{"compound": "U₃Fe₂C₅", "space_group": "I4/mmm, no. 139", "method": "r2SCAN", "volume per atom [Å^3/atom]": 12.4}
{"compound": "LiGd₂RhO₆", "space_group": "P2₁/c, no. 14", "method": "r2SCAN", "volume per atom [Å^3/atom]": 11.4}
{"compound": "La₆P₂SBr₃", "space_group": "C2/m, no. 12", "method": "r2SCAN+rVV10", "volume per atom [Å^3/atom]": 28.0}
{"compound": "PdAuSe₄", "space_group": "C2/m, no. 12", "method": "r2SCAN", "volume per atom [Å^3/atom]": 20.9}
{"compound": "Rb2AgCaI5", "space_group": "Cmc21", "method": "r2SCAN+rVV10", "volume per atom [Å^3/atom]": 39.8}
{"compound": "ThAu₂", "space_group": "P6/mmm, no. 191", "method": "r2SCAN", "volume per atom [Å^3/atom]": 22.7, "lab value": "volume 22.25 Å³/atom (diffraction)"}
{"compound": "Ru₂GaGe", "space_group": "P4/mmm, no. 123", "method": "r2SCAN", "volume per atom [Å^3/atom]": 13.5}
{"compound": "Cs₂NbSCl₅", "space_group": "I4mm, no. 107", "method": "r2SCAN+rVV10", "volume per atom [Å^3/atom]": 29.7}
{"compound": "Tl2TiS4", "space_group": "Pbca", "method": "r2SCAN+rVV10", "volume per atom [Å^3/atom]": 23.8}
{"compound": "Sr₃Zn₂In₉", "space_group": "Immm, no. 71", "method": "r2SCAN", "volume per atom [Å^3/atom]": 26.5}
{"compound": "Ca3PdP2", "space_group": "Pnma", "method": "r2SCAN", "volume per atom [Å^3/atom]": 22.6}
{"compound": "YMg₄Pt₂", "space_group": "P4₂/mnm, no. 136", "method": "r2SCAN", "volume per atom [Å^3/atom]": 20.1}
{"compound": "BaSrAu₃", "space_group": "Cmcm, no. 63", "method": "r2SCAN", "volume per atom [Å^3/atom]": 29.0}
{"compound": "Mn₅Ge₃", "space_group": "P6₃/mcm, no. 193", "method": "r2SCAN", "volume per atom [Å^3/atom]": 14.0}
{"compound": "PbCr₄S₈", "space_group": "C2/m, no. 12", "method": "r2SCAN", "volume per atom [Å^3/atom]": 21.6}
{"compound": "URhIn5", "space_group": "P4/mmm", "method": "r2SCAN", "volume per atom [Å^3/atom]": 23.1}
{"compound": "Cd2Sn3O8", "space_group": "C2/m", "method": "r2SCAN", "volume per atom [Å^3/atom]": 13.6}
{"compound": "AgCu2F6", "space_group": "C2/m", "method": "r2SCAN+U", "volume per atom [Å^3/atom]": 12.7}
{"compound": "MgIrP", "space_group": "P21/c", "method": "r2SCAN", "volume per atom [Å^3/atom]": 15.5}
{"compound": "MgZn2-type UNi₂", "method": "r2SCAN", "volume per atom [Å^3/atom]": 14.3, "lab value": "volume 14.69 Å³/atom (diffraction)"}
{"compound": "Ag₂MnO₂(PO₄)", "space_group": "C2/m, no. 12", "method": "r2SCAN+U", "volume per atom [Å^3/atom]": 12.0}
{"compound": "MgPd₂Al₂", "space_group": "P-3m1, no. 164", "method": "r2SCAN", "volume per atom [Å^3/atom]": 16.7}
{"compound": "LaIrIn", "space_group": "P-62m, no. 189", "method": "r2SCAN", "volume per atom [Å^3/atom]": 23.3}
{"compound": "Li2Zr2Ni2GaAl", "space_group": "P-4m2", "method": "r2SCAN", "volume per atom [Å^3/atom]": 14.2}
{"compound": "Sr4PdSn", "space_group": "C2/c", "method": "r2SCAN", "volume per atom [Å^3/atom]": 38.2}
{"compound": "La₈SiSe₄S₃", "space_group": "R-3m, no. 166", "method": "r2SCAN+rVV10", "volume per atom [Å^3/atom]": 27.4}
{"compound": "CaAuBi₂", "space_group": "P4/nmm, no. 129", "method": "r2SCAN+rVV10", "volume per atom [Å^3/atom]": 26.3}
{"compound": "RbLi₂CeBr₆", "space_group": "R-3, no. 148", "method": "r2SCAN+U", "volume per atom [Å^3/atom]": 36.1}
{"compound": "Nd₃Au₆Sn₅", "space_group": "Pmmn, no. 59", "method": "r2SCAN", "volume per atom [Å^3/atom]": 23.1}
{"compound": "Ra₄AcIr₃O₁₂", "space_group": "C2/m, no. 12", "method": "r2SCAN", "volume per atom [Å^3/atom]": 16.2}
{"compound": "YGaSi", "space_group": "I4₁md, no. 109", "method": "r2SCAN", "volume per atom [Å^3/atom]": 19.7}
{"compound": "RbLaMgTe₃", "space_group": "Cmcm, no. 63", "method": "r2SCAN+rVV10", "volume per atom [Å^3/atom]": 37.8}